formula & space group & system & functional & remark & result & expt. \\
\hline
Y3Pt2Ni & P21/m & - & r2SCAN+SOC & - & density of states N(E) averaged over approximately EF ± 0.4 eV 0.617 states/eV per atom & - \\
HfPdCu & I4mm & - & HISS & - & density of states N(E) averaged over approximately EF ± 0.2 eV 0.264 states/eV per atom; average vF 6.984 10⁵ m/s & - \\
RuRhAlSi & F-43m & (110) facet, 6.2-Å-thick slab & DFT (r2SCAN) & - & density of states N(E) averaged over approximately EF ± 0.2 eV 0.501 states/eV per atom & - \\
SnGe2Si5 & P-42m & neutral Cu interstitial, 32-atom cell & DFT (r2SCAN) & - & theoretical E_gap (HOMO-LUMO) 0.000 eV & - \\
sphalerite ZnTe & - & Pt_Zn, 1 of 16 replaced & GAM & doubtful & total spin moment per cell 0.247 Bohr magnetons; highest spin moment of any atom 0.080 Bohr magnetons & - \\
Mg2Sc2Pt3 & R-3m & - & DFT (r2SCAN) & - & density of states N(E) averaged over approximately EF ± 0.4 eV 0.463 states/eV per atom & - \\
MgYScAl & F-43m & (110) surface, 10.0 Å film & DFT-LDA & - & vacuum work function 3.99 eV & - \\
Ba3Sn2O7 & Cmmm & S_O (site 4 of 4), 1 of 14 replaced & DFT (r2SCAN) & - & ΔE_sub 1.22 eV & - \\
Ti2HgBr4 & C2/m & (010) facet, 3.4-Å-thick slab & DFT (r2SCAN) & - & electron affinity (EA) 3.34 eV & - \\
Hf2SSe3 & P3m1 & Bi substituting for Hf (next to 6 Se), 1 in 8 & rev-vdW-DF2 & doubtful & theoretical widest DOS gap near the Fermi level EF 0.583 eV & undoped Hf2SSe3 (alloy, P-3m1): band gap = 1.35 eV (300 K, optical absorption edge) \\
ordered HgS0.5Te0.5 & I-42d & (110) facet, 6.6-Å-thick slab & mBEEF & - & E_vac − E_VBM 5.55 eV & - \\
YNiGe2 & Cmcm & (100) facet, 8.1-Å-thick slab & MACE-MPA-0 (machine-learned potential) & - & surface energy 1.19 J/m² & - \\
Ta3Re3S11Cl & P-1 & long dopant–dopant distance & HSE06+D3(BJ) & - & density of states N(E) averaged over approximately EF ± 0.4 eV 0.149 states/eV per atom & - \\
WAl12 & Im-3 & Hg_Al, 1 of 24 replaced & DFT (r2SCAN) & - & ΔE_sub 0.91 eV & - \\
K2Sb2SSe3 & P1 & - & DFT (r2SCAN) & - & theoretical electronic band gap 1.50 eV & - \\
NbC2 & P63/mmc & - & hybrid DFT (HSE06) & - & ΔEf 0.77 eV atom⁻¹ & - \\
LaYRh4Si4 & P4/mmm & neutral Y vacancy, 40-atom cell, from the pure elements & DFT (PBEsol) & - & ΔEf 4.59 eV & - \\
Ag7Al3 & Pmm2 & (110) facet, 7.1-Å-thick slab & DFT (r2SCAN) & - & average nearest-neighbor distance ⟨dNN⟩ 2.761 Å; film thickness (nucleus to nucleus) 4.829 Å; separation of the closest pair of atoms 2.654 Å & - \\
Sc2Cu2Zn & P4/mbm & In_Zn, 1 of 6 replaced & DFT (PBEsol) & - & ΔE_sub -0.72 eV & - \\
ZrI2Cl & Ama2 & Ta_Zr, 1 of 8 replaced & optB86b-vdW & doubtful: it includes the strain energy of another functional's geometry & ΔE_sub 2.75 eV & - \\
MgGa2 & P63/mmc & - & hybrid DFT (HSE06) & - & theoretical electronic band gap 0.00 eV & - \\
BaZnAlSi2 & I-4m2 & - & HISS & - & density of states N(E) averaged over approximately EF ± 0.4 eV 0.299 states/eV per atom & - \\
VMo & Pm-3m & (110) facet, 8.6-Å-thick slab & hybrid DFT (HSE06) & - & vacuum work function 4.69 eV & - \\
HfPd2In & - & (110) slab, approximately 10 Å thick & mTASK & - & theoretical electronic band gap 0.00 eV & - \\